Calculated properties

formula	symmetry	system	method	mean atomic volume [Å³ per atom]	measured
rhombohedral Pd2BaGe	R-3m, No. 166	-	LDA	22.2	-
tetragonal MoNbN	P4/nmm, No. 129	biaxially strained by +2% in the (001) plane	LDA	12.5	-
rhombohedral Zn4MgS2Se3	R3m, No. 160	-	PBEsol	21.8	-
tetragonal NbNaRb2O4	I-42m, No. 121	-	r2SCAN	20.9	-
NaInSe2	I-42d	-	r2SCAN	30.4	NaInSe2 (R-3m): volume 23.79 Å³/atom (diffraction)
trigonal BaSrPCl	P3m1, No. 156	-	MS2	36.4	-
tetragonal Rh2MoZr3	P4/mmm, No. 123	-	PBEsol	17.5	-
hexagonal GaCdY	P6_3mc, No. 186	under an applied pressure of 4 GPa	HSE06	21.4	-
rhombohedral NbRb3SeTe3	R3m, No. 160	-	r2SCAN	42.1	-
Zn2SO	Pm	-	PBEsol+D3	14.8	-
monoclinic ordered Ge1.5Sn1.5C	Cm, No. 8	-	BLYP	23.0	-
trigonal ordered In0.5Ga0.5Bi	P3m1, No. 156	-	AM05	35.3	-